Calculated properties

vdW-DF-cx run on BN (space group P-6m2), sheet, 4 layers finished: calculated smallest direct gap = 4.369 eV; vs measured: BN (hexagonal (layered), P63/mmc): smallest direct gap 6.42 eV (film, 300 K, photocurrent excitation spectroscopy)
HSE06@PBE run on antifluorite potassium hexachloroplatinate, (111) slab, t_film = 11.5 Å finished: calculated smallest direct gap = 3.354 eV
HSE06@PBE run on silicon (space group C2/m, No. 12), (001) slab, slab thickness 11.1 Å, H-passivated finished: calculated smallest direct gap = 2.041 eV; vs measured: bulk Si (phase not stated): smallest direct gap 3.4 eV (4 K)
PBE run on anatase titanium dioxide finished: calculated smallest direct gap = 2.405 eV; vs measured: smallest direct gap 3.5 eV (anatase)
HSE06 run on BiSb3Se2Te4 (space group Cm, No. 8), isolated sheet, number of layers: 1 finished: calculated smallest direct gap = 1.360 eV
PBEsol run on strontium telluride, (110)-cut slab, ~9 Å thick finished: calculated smallest direct gap = 1.867 eV
HSE06 run on aluminum phosphide, (110)-cut slab, thickness of about 8 Å, with substitution of the outermost P by Sb finished: calculated smallest direct gap = 1.071 eV
HSE06@PBE run on α-germanium selenide, isolated sheet, number of layers: 1 finished: calculated smallest direct gap = 1.750 eV; vs measured: GeSe (Pnma): smallest direct gap 1.52 eV (nanostructure, 4 layers, diffuse reflectance)